First-principles data

Calculations on Au2HgSiS3Te [Cm] with rev-vdW-DF2 yield a calculated smallest direct gap of 0.244 eV.
Calculations on AcAg2BS4 [I222] with HSE06 (remark: doubtful) yield a calculated smallest direct gap of 1.533 eV.
Calculations on Sn2GeSi5 [Cmm2] with SCAN yield a calculated smallest direct gap of 0.366 eV.
Calculations on RbBiTe2 [R-3m] with mBJ yield a calculated smallest direct gap of 1.766 eV.
With PBEsol, we obtain for BeSe2 [Pa-3] a calculated smallest direct gap of 0.561 eV.
Calculations on CsSnSe3 [P-1] with DSH yield a calculated smallest direct gap of 2.866 eV.
Calculations on MgZn4O5 [I4/mmm] ((100)-plane biaxial strain: +1.5%) with GW (G0W0@r²SCAN) yield a calculated smallest direct gap of 3.890 eV. When Zn0.8Mg0.2O (alloy, Fm-3m) is measured, the smallest direct gap is 4.73 eV (film, abstract says band gap).
Calculations on BeZn4S3Te2 [R3m] ((10-10)-plane biaxial strain: -1%) with HSE06 yield a calculated smallest direct gap of 1.375 eV, a ΔE vs. the undeformed cell of 1.568 meV atom⁻¹ and a ⟨σ_∥⟩ (tension positive) of -1.138 GPa.
With WC, we obtain for BeAg2GeS4 [I-4] (sheared by +2.25% between the [110] and [001] axes) a calculated smallest direct gap of 1.381 eV.
With HSE06, we obtain for arsenopyrite-type IrN2 (uniaxial strain ε = -1.5% along [100]) a calculated smallest direct gap of 1.860 eV, a ΔE vs. the undeformed cell of 5.283 meV atom⁻¹ and a uniaxial stress (tension positive) of -12.65 GPa.
With HSE12, we obtain for MgZn3O4 [I4/mmm] a calculated smallest direct gap of 4.781 eV. In the lab, MgZn3O4 (alloy, P63mc) shows a band gap of 3.83 eV (film, optical absorption).
With AM05, we obtain for Ag2Ga2GeO6 [C2/m] (under 6 GPa pressure) a calculated smallest direct gap of 1.182 eV.